Within DFT-HSE06, wurtzite InAs (space group #186) ((10-10) plane strained biaxially by +1.6%) is found to have a mean atomic volume of 29.0 A^3/atom. Experiment gives unstrained InAs (F-43m) a volume of 27.79 Å³/atom (diffraction).
GaAlPAs (space group #8) was studied in MACE-MPA-0 (machine-learned potential), where its mean atomic volume equals 22.1 A^3/atom.
Li2WF6 (space group P-31m) (P-31m order with 67% unlike pairs) was studied in DFT-PBEsol, where its mean atomic volume equals 10.6 A^3/atom.
BiInS3 (space group #36) was studied in DFT (LDA), where its mean atomic volume equals 25.3 A^3/atom.
Within DFT-PBEsol, AgAuGa2Se8 (space group P-1) is found to have a mean atomic volume of 21.1 A^3/atom.
Within DFT (LDA), MgZrRhIn (space group #216) is found to have a mean atomic volume of 17.2 A^3/atom.
Within r2SCAN+SOC, LaTaO4 (space group #61) ((001) plane strained biaxially by +2.4%) is found to have a mean atomic volume of 14.1 A^3/atom. Measurements on unstrained LaTaO4 (Pbca) find a volume of 13.66 Å³/atom (diffraction).
Within HISS, ZrVNbSb (space group I4/mmm) is found to have a mean atomic volume of 18.4 A^3/atom.
Cd3ZnS3Te (space group #156) (P = 4 GPa) was studied in MS2, where its mean atomic volume equals 24.2 A^3/atom.
FeNi6Cu (space group #123) was studied in PET-OMat-S (machine-learned potential), where its mean atomic volume equals 11.0 A^3/atom.
C6H6FNO (space group #4) was studied in r2SCAN+D3(BJ), where its mean atomic volume equals 10.2 A^3/atom.
In2GaBAs4 (space group #121) was studied in DFT-PBEsol, where its mean atomic volume equals 22.5 A^3/atom.
Within DFT-PBEsol, LiAlO2 (space group #122) (ordered, space group I-42d) is found to have a mean atomic volume of 10.1 A^3/atom. As measured, LiAlO2 (P41212) has a volume of 10.52 Å³/atom (diffraction).
Fe3CuN (space group #221) was studied in rSCAN, where its mean atomic volume equals 10.9 A^3/atom.
Within DFT-r2SCAN, scheelite-type BaMoO4 (space group I41/a) (-3% uniaxial strain along [100]) is found to have a mean atomic volume of 16.6 A^3/atom. Experimentally, unstrained BaMoO4 (I41/a) has a volume of 16.67 Å³/atom (298 K, diffraction).
Within rVV10, NbWMoS6 (space group #156) (under uniaxial strain of -1.5% in the [11-20] direction) is found to have a mean atomic volume of 18.7 A^3/atom.